{"compound": "B6 Y1 Zr2", "space_group": "P6/mmm", "method": "OFR2", "volume [Å³ per atom]": 10.8}
{"compound": "Li1 Mg1 O3 Tl1", "space_group": "Imm2", "method": "DSH", "calculated band gap [eV]": 2.64}
{"compound": "Ga1 Hf3 N2", "space_group": "Immm", "method": "HSE06", "calculated band gap [eV]": 0.00}
{"compound": "Fe3 Pt6 Sc2 Zr1", "space_group": "C2/m", "method": "LDA", "density of states within about 0.4 eV of the Fermi level [states/eV per atom]": 0.830, "spin polarisation near the Fermi level [%]": -77.63, "largest spin moment on one atom [μB]": 2.438}
{"compound": "Bi1 In1 O2 Sc1", "space_group": "I4mm", "method": "vdW-DF", "density of states within about 0.2 eV of the Fermi level [states/eV per atom]": 0.227}
{"compound": "3R-MoS2", "space_group": "R3m", "system": "+1% uniaxial strain along [1-100]", "method": "HSE06+D3", "mean transverse strain [%]": -0.214}
{"compound": "Ba8 Ni1 Pt3", "space_group": "R-3m", "method": "r2SCAN+rVV10", "calculated band gap [eV]": 0.00}
{"compound": "cubic Laves phase LaNi2", "method": "MACE-MPA-0 (machine-learned potential)", "remark": "without LO-TO splitting", "highest zone-center phonon frequency [cm⁻¹]": 193}
{"compound": "O1 Si1 Sr3", "space_group": "Imma", "method": "N12-SX", "calculated band gap [eV]": 0.52, "measured": "O1 Si1 Sr3 (Pnma): optical gap = 0.84 eV (from a Tauc plot for a direct gap, at room temperature, by diffuse reflectance, on a pressed powder)"}
{"compound": "Pt1 Ru1", "space_group": "P4/mmm", "method": "mBEEF", "density of states within about 0.2 eV of the Fermi level [states/eV per atom]": 1.257, "mean Fermi velocity [10⁵ m/s]": 5.271}
{"compound": "Cd4AsP7", "space_group": "P2", "method": "GLLB-SC", "mean electron effective mass [electron masses]": 0.29}
{"compound": "RbPbIrH6", "space_group": "P3m1", "method": "PBEsol", "static dielectric constant": 20.2}
{"compound": "Ba1 Cu1 S3 Y1", "space_group": "Cmcm", "system": "+2.25% [001]/[010] shear strain", "method": "r2SCAN", "static dielectric constant": 14.0}
{"compound": "Ag1 Cu1 P1 S4", "space_group": "I-4", "system": "(001) in-plane biaxial strain of -1.5%", "method": "PBEsol", "volume [Å³ per atom]": 20.7}
{"compound": "Mn2 Rh1 Ti3", "space_group": "P4/mmm", "method": "PBEsol", "net magnetic moment [μB per atom]": 0.05}
{"compound": "Na1 Rh1 Te2", "space_group": "P-3m1", "method": "PBEsol", "formation energy [eV per atom]": -0.57}
{"compound": "IrSi2", "space_group": "Cmce", "method": "vdW-DF2", "formation energy [eV per atom]": -0.23}
{"compound": "At1 Cl2 Li3", "space_group": "Imm2", "system": "(001) in-plane biaxial strain of +1.2%", "method": "PET-MAD-S 1.6 (machine-learned potential)", "volume [Å³ per atom]": 24.9}
{"compound": "Al1 Ni1", "space_group": "Pmmn", "method": "PBEsol", "lowest optical phonon at the zone centre (negative if imaginary) [cm⁻¹]": 105.9}
{"compound": "K2NiF4-type Ca2SiO4", "space_group": "I4/mmm", "method": "PBEsol+D3", "volume [Å³ per atom]": 10.4, "measured": "Ca2SiO4 (P21/c): volume = 12.36 Å³/atom (diffraction)"}
{"compound": "In6N2P2SbAs", "space_group": "P1", "method": "PET-MAD-S 1.6 (machine-learned potential)", "shear modulus (Hill average) [GPa]": 32.02, "Young's modulus (Hill average) [GPa]": 83.93, "highest zone-centre vibration of the computed cell [cm⁻¹]": 509.0, "Poisson's ratio (Hill average)": 0.311, "Vickers hardness (empirical estimate) [GPa]": 4.835, "longitudinal speed of sound in a polycrystal [km/s]": 4.494}
{"compound": "Al1 Co3 Ga1 Sr1", "space_group": "P63/mmc", "method": "PBEsol", "net magnetic moment [μB per atom]": 0.36}
{"compound": "Mg2 O3 Ta1", "space_group": "P-3m1", "method": "r2SCAN", "density of states within about 0.4 eV of the Fermi level [states/eV per atom]": 0.129, "shear modulus (Hill average) [GPa]": 124.0, "Young's modulus (Hill average) [GPa]": 310.7, "highest zone-centre vibration of the computed cell [cm⁻¹]": 684.1, "Poisson's ratio (Hill average)": 0.253, "longitudinal speed of sound in a polycrystal [km/s]": 6.887}
{"compound": "Zn2SSe", "space_group": "P-4m2", "system": "at 3 GPa", "method": "r2SCAN0", "calculated band gap [eV]": 3.85}
{"compound": "Zn2Hg3Te5", "space_group": "I-4m2", "method": "PET-OMAD-S+D3(BJ) (machine-learned potential)", "remark": "without LO-TO splitting", "highest zone-center phonon frequency [cm⁻¹]": 191}
{"compound": "ordered InP0.6As0.4", "space_group": "Imm2", "method": "r2SCAN+D3(BJ)", "volume [Å³ per atom]": 26.4}
{"compound": "chalcopyrite CdSiP2", "system": "(100) in-plane biaxial strain of +1%", "method": "r2SCAN", "volume [Å³ per atom]": 21.5}
{"compound": "YSc2AlN4", "space_group": "R-3m", "system": "+1.6% biaxial strain in the (10-10) plane, other dimensions held", "method": "M06-SX", "calculated band gap [eV]": 1.52}
{"compound": "ordered Cd0.25Zn0.75Te0.75Se0.25", "space_group": "Pmm2", "method": "HSE06", "calculated band gap [eV]": 1.60}
{"compound": "Ca1 Cd2 Pt4 Y3", "space_group": "C2", "method": "PET-OMAD-S (machine-learned potential)", "formation energy [eV per atom]": -0.92}
{"compound": "BaInSi2Ge", "space_group": "Imm2", "system": "on the lattice of BaInGa2Ge", "method": "r2SCAN+D3(BJ)", "density of states within about 0.2 eV of the Fermi level [states/eV per atom]": 0.440}
{"compound": "ordered Mg0.2Cd0.8Se0.4Te0.6", "space_group": "R3m", "method": "HSE06", "formation energy [eV per atom]": -0.74}